{"formula": "Ti₆AuPd", "sg": "Pm3̄, no. 200", "xc": "EAM (force field)", "bulk modulus [GPa]": 110}
{"formula": "CsTaOBr3Cl", "sg": "P1", "xc": "DFT (PBEsol)", "bulk modulus [GPa]": 13}
{"formula": "Ba3Zn2O5", "sg": "Immm", "xc": "DFT (PBEsol)", "bulk modulus [GPa]": 91}
{"formula": "LiNbO3-type magnesium titanium trioxide", "sg": "R3c, no. 161", "xc": "DFT (PBEsol)", "bulk modulus [GPa]": 173, "measured": "MgTiO3 (R-3): bulk modulus = 161 GPa (single crystal, high-pressure single-crystal X-ray diffraction)"}
{"formula": "Fe₃Ni₄Ga", "sg": "P4/mmm, no. 123", "xc": "DFT (PBEsol)", "bulk modulus [GPa]": 200}
{"formula": "SrLaPd₂Sb₂", "sg": "P3̄m1, no. 164", "xc": "DFT (PBEsol)", "bulk modulus [GPa]": 72}
{"formula": "ScIrPtSn", "sg": "I4̄m2, no. 119", "xc": "PET-MAD-S 1.6 (machine-learned potential)", "bulk modulus [GPa]": 165}
{"formula": "Mg₂Cd₂Zn₂Te₅S", "sg": "C2, no. 5", "xc": "SevenNet-0 (machine-learned potential)", "bulk modulus [GPa]": 40}